Ga6AsSb5 [C2] by r2SCAN → a-axis lattice constant 6.062 angstrom, unit-cell parameter b 18.15 angstrom, cell parameter along the c axis 6.055 angstrom
CaCu$_2$Al$_2$ [I4/mmm] by HSE06 → computed bandgap energy 0.00 eV
BaZn$_2$Al [R$\bar{3}$m], neutral antisite Zn on the Al sublattice (ZnAl), 32-atom supercell, elemental reference states by HSE06 (remark: doubtful: it includes the strain energy of another functional's geometry) → defect formation energy -0.03 eV
Ag2CdSiS4 [Pmn21], Te substituting for S (site 1 of 3), 6.25% Te by B3LYP → computed maximum bandgap in the neighbourhood of the Fermi energy 1.972 eV, computed electronic gap between occupied and empty levels 1.972 eV [lab value: undoped Ag2CdSiS4 (Pmn21): band gap = 2.56 eV (powder, diffuse reflectance)]
Pd3Al [P4/mbm] by r2SCAN+SOC → near-Fermi-level density of states (DOS, window half-width ≈ 0.4 eV) 0.539 states/eV per atom
K$_3$BiO$_4$(100) surface [P$\bar{1}$], t$_{film}$ = 12.1 Å by PBEsol → ionization energy 4.37 eV
MgZn7S5Se3 [P3m1], neutral S-on-Se antisite (site 3 of 3), 48-atom cell by HSE06 → computed maximum bandgap in the neighbourhood of the Fermi energy 2.713 eV, computed electronic gap between occupied and empty levels 2.713 eV
TiPtNiZn [I$\bar{4}$m2], Nb-on-Ti substitution (NbTi), sublattice concentration 1/8 by r2SCAN → substitution energy E$_{sub}$ 1.19 eV
ZrTa2N4 [Cmcm], neutral Ta-on-Zr antisite, 42-atom cell, from the pure elements by PET-OMAD-S (machine-learned potential) → defect formation energy 2.04 eV
AuAgBiSe$_3$(010) surface [P2$_1$/m], t$_{film}$ = 8.2 Å by PBEsol → ionization energy 5.03 eV
NiIn$_6$Bi$_2$(10$\bar{1}$0) surface [P$\bar{6}$2m], t$_{film}$ = 13.8 Å by N12 → E$_{vac}$ − E$_F$ 3.80 eV
Sr$_3$Mg$_2$ [P4/mmm], neutral Sr monovacancy (VSr) (site 3 of 4), supercell size: 40 atoms by r2SCAN → near-Fermi-level density of states (DOS, window half-width ≈ 0.4 eV) 0.999 states/eV per atom
potassium hexafluoroplatinate(V) (KPtF$_6$) [R$\bar{3}$m], (11$\bar{2}$0)-oriented surface, t$_{film}$ = 3.8 Å by SevenNet-l3i5 (machine-learned potential) → specific surface energy 0.12 J/m2
LaBiTe [P4/nmm], Se-on-Te substitution (SeTe), sublattice concentration 1/8 by M06-2X (remark: doubtful) → computed maximum bandgap in the neighbourhood of the Fermi energy 2.171 eV, computed electronic gap between occupied and empty levels 2.171 eV
Hf$_5$Si$_4$ [P$\bar{3}$1m], neutral O interstitial (O$_\text{i}$), supercell size: 54 atoms by HSE06 → near-Fermi-level density of states (DOS, window half-width ≈ 0.4 eV) 0.336 states/eV per atom
Zr$_2$NbSe$_6$, Te-on-Se substitution (TeSe) (next to 1 Nb and 2 Zr) in a sheet, sublattice concentration 1/18 by r2SCAN → near-Fermi-level density of states (DOS, window half-width ≈ 0.4 eV) 0.433 states/eV per atom
Ca$_2$RuIr$_3$Si$_4$ [P$\bar{4}$m2], Sr-on-Ca substitution (SrCa), sublattice concentration 1/8 by r2SCAN → a-axis lattice constant 4.162 angstrom, cell parameter along the c axis 9.737 angstrom, average distance from the dopant site to its 18 nearest neighbors 3.261 angstrom, change in cell volume per atom 0.631 %
AgInGeS4 [No. 82], Cl on the S site, 1-in-20 replacement by r2SCAN+D3(BJ)-ATM → total spin moment m$_s$ of the cell 1 μB, largest atomic spin magnetic moment 0.233 μB
V$_2$Pt$_9$Au [P4/mmm], neutral Pt monovacancy (v$_\text{Pt}$) (site 3 of 4), supercell size: 24 atoms by v2-sregTM → near-Fermi-level density of states (DOS, window half-width ≈ 0.4 eV) 0.880 states/eV per atom, spin polarization ratio near the Fermi energy 14.67 %, largest atomic spin magnetic moment 1.051 μB
Pt$_4$Ni$_4$Ga [I4/mmm] by GAM (remark: doubtful: it includes the strain energy of another functional's geometry) → formation energy -0.24 eV atom⁻¹
Cu$_2$SnTe$_3$(010) surface [Imm2], t$_{film}$ = 12.9 Å by PBEsol → computed bandgap energy 0.00 eV
Ti$_2$ZnN MAX phase, B-on-N substitution (BN), sublattice concentration 1/8 by r2SCAN+SOC (remark: doubtful: it includes the strain energy of another functional's geometry) → substitution energy E$_{sub}$ 3.22 eV
TiPo(11$\bar{2}$0) surface [P6$_3$/mmc], t$_{film}$ = 3.7 Å by r2SCAN+D3(BJ)+SOC (remark: doubtful: it includes the strain energy of another functional's geometry) → specific surface energy 0.57 J/m2
ZrMoN2 [P31m] by PET-OMat-S+D3(BJ) (machine-learned potential) → c$_{44}$ 152.6 GPa, Poisson's ratio ν$_H$ in the Hill approximation 0.284, polycrystalline longitudinal sound velocity 7.700 km s⁻¹, polycrystalline shear wave velocity 4.227 km s⁻¹, θ$_D$ from elastic constants 621.0 K
Zr$_2$CSi(100) surface [Pmn2$_1$], t$_{film}$ = 9.6 Å by r2SCAN → computed bandgap energy 0.00 eV
Ti$_3$In$_2$(0001) surface [R$\bar{3}$m], t$_{film}$ = 9.8 Å by PBEsol → near-Fermi-level density of states (DOS, window half-width ≈ 0.2 eV) 0.975 states/eV per atom, spin polarization ratio near the Fermi energy -10.14 %, largest atomic spin magnetic moment 0.634 μB
HfNAt, two-dimensional crystal by HISS → electron affinity χ 3.46 eV
Hf$_2$Ti$_2$VSe$_{10}$ [C2/m], two-dimensional crystal, layer number N = 1 by HSEsol → magnetic moment per atom 0.11 Bohr magnetons per atom
CsLuTe$_2$ [P6$_3$/mmc] by PBEsol → θ$_D$ from elastic constants 167.4 K
Bi2AsSe [R-3m] by r2SCAN → a-axis lattice constant 4.127 angstrom, cell parameter along the c axis 22.45 angstrom, mass per unit volume 8.603 g cm⁻³, average nearest-neighbor distance ⟨d$_{NN}$⟩ 3.004 angstrom, separation of the closest pair of atoms 2.978 angstrom
Fe$_2$Pd$_3$Ni$_7$ [Cmmm] by PBEsol → volume per atom 11.7 Å3/atom
Pt2Ni2Cu5Al [C2], (100) surface, 8.4 Å film by PBEsol → near-Fermi-level density of states (DOS, window half-width ≈ 0.2 eV) 0.588 states/eV per atom